First-principles data

Measurements on Li2CoCl4 (Cmmm) find an ordered moment of 2.1 μB (for Co, 1.5 K, zero-field neutron powder diffraction). Calculations on lithium cobalt chloride (Li2CoCl4) (Cmmm) with DFT (PBEsol) yield a highest spin moment of any atom of 2.463 μB. With DFT (PBE), we obtain for molybdenum manganese cobalt boride (MoMnCo21B6) (F-43m) a highest spin moment of any atom of 2.820 μB. With HSEsol, we obtain for an isolated sheet of MnTiO2Br2 a highest spin moment of any atom of 4.503 μB. With DFT (PBE), we obtain for hafnium niobium titanium oxide (HfNbTi2O8) (Pmmm) (-2% (100) biaxial strain) a highest spin moment of any atom of 0.157 μB, an elastic strain energy of 10.54 meV per atom and an average in-plane stress (tensile positive) of -7.124 GPa. With r2SCAN meta-GGA, we obtain for cobalt rhodium nickel phosphide (Co2RhNiP2) (P-62m) a highest spin moment of any atom of 0.921 μB. In the lab, unstrained Cr2TeO6 (P42/mnm) shows an ordered moment of 2.45 μB (for Cr, at 4.2 K, by neutron diffraction). Calculations on Cr2TeO6 (P42/mnm) (+1.5% biaxial strain in the (001) plane, other dimensions held) with LDA+U (remark: not the ground state) yield a highest spin moment of any atom of 2.822 μB. Calculations on titanium vanadium oxide (TiVO4) (Pmn2_1) with HSE03 yield a highest spin moment of any atom of 0.764 μB. With PBE+U, we obtain for potassium manganese aluminum fluoride (K2MnAlF7) (Imma) a highest spin moment of any atom of 4.680 μB. Calculations on Ca2CoMoO6 (I4/m) with r2SCAN meta-GGA yield a highest spin moment of any atom of 2.650 μB. Calculations on Na3MnCPO7 (P21/m) (+2% uniaxial strain along [001]) with mBJ yield a highest spin moment of any atom of 4.587 μB. When K2NiF4 (I4/mmm) is measured, the ordered moment is 2 μB (K2NiF4 type, for Ni). With vdW-DF-cx, we obtain for potassium nickel fluoride (K2NiF4) (I4/mmm) (remark: not the ground state) a highest spin moment of any atom of 1.682 μB. Calculations on intermetallic Fe5Ga3Sn2 (Cmcm) with DFT (PBE) yield a highest spin moment of any atom of 2.220 μB. In experiments on unstrained CuCrS2 (R3m), the ordered moment is 2.37 μB (for Cr, by neutron diffraction). With HSE06 hybrid DFT, we obtain for copper chromium sulfide (CuCrS2) (R3m) (+3% (0001) biaxial strain) a highest spin moment of any atom of 3.096 μB. Calculations on manganese selenide (MnSe) (R-3m) (under 6 GPa pressure) with HSE06 hybrid DFT yield a highest spin moment of any atom of 4.374 μB. Experimentally, PVO4 (Cmcm) has an ordered moment of 0.8 μB (for V, at 2 K, by neutron diffraction, on a powder). With r2SCAN meta-GGA, we obtain for CrVO4-type PVO4 (Cmcm) a highest spin moment of any atom of 1.870 μB. Calculations on SrMnGaF7 (C2) with r2SCAN meta-GGA yield a highest spin moment of any atom of 4.620 μB. Measurements on NiWO4 (P2/c) find an ordered moment of 2.25 μB (single crystal, for Ni, single-crystal neutron diffraction). Calculations on NiWO4 (P2/c) (spins ferromagnetic) with HSE06 hybrid DFT yield a highest spin moment of any atom of 1.727 μB. With PBE0, we obtain for AgFeC2O6 (R-3) (uniaxial ε_[0001] = -3%, ε_⊥ = 0) (remark: not the ground state) a highest spin moment of any atom of 4.114 μB. With HSE06 hybrid DFT, we obtain for HfVN2 (P4/mmm) (spins alternating (110) planes) a highest spin moment of any atom of 2.141 μB. Measurements on MnPSe3 (R-3) find an ordered moment of 4.74 μB (for Mn, 4.2 K, neutron powder diffraction). With PBE+D2, we obtain for MnPSe3 (C2) a highest spin moment of any atom of 2.394 μB. With AM05, we obtain for La2NiSnO6 (P4/mmm) (remark: doubtful) a highest spin moment of any atom of 0.340 μB. With DFT (PBE), we obtain for ScCrBC (Pmmn) a highest spin moment of any atom of 0.000 μB. With r2SCAN meta-GGA, we obtain for barium manganese niobium oxide (Ba2MnNbO6) (I4/mmm) a highest spin moment of any atom of 3.680 μB. With DFT-LDA, we obtain for cobalt titanium fluoride (CoTiF6) (P4/mmm) (P4/mmm ordered phase, 67% dissimilar pairs) a highest spin moment of any atom of 2.789 μB.